DFT results

ordered W0.25Mo0.75 (space group P4/mmm, #123)
functional: GGA-PBEsol
electron-phonon resistivity at 300 K: 6.2 micro-ohm cm

delta′-NbN (space group P63/mmc, #194), +2% (0001) biaxial strain, out-of-plane dimension fixed
functional: GGA-PBEsol
DOS near E_F (about ±0.2 eV): 0.229 states/eV per atom
Fermi velocity averaged over the Fermi surface: 4.630 10⁵ m/s
unscreened plasma energy averaged over polarisation directions: 3.553 eV
intraband plasma frequency ω_p (E ∥ ab): 3.304 eV
Drude ħω_p (c-axis component): 4.004 eV
direction-averaged ρλ: 19.59 10⁻¹⁶ Ω m²
experimental value: NbN (Fm-3m): plasma energy = 10.6 eV (film, ellipsometry), plasma energy = 8.89 eV (film, Drude-Lorentz fit to a published dielectric function)

hexagonal La2O3, at a pressure of 8 GPa
functional: PET-OMAD-S (machine-learned potential)
remark: doubtful: it relaxed to a cell whose proportions differ from the given one's by over 8%
volume: 14.8 A^3/atom
experimental value: La2O3 (Ia-3) at ambient pressure: volume = 18.62 Å³/atom (diffraction)

In3BN4 (space group R-3m, #166)
functional: GFN1-xTB (tight binding)
volume: 12.3 A^3/atom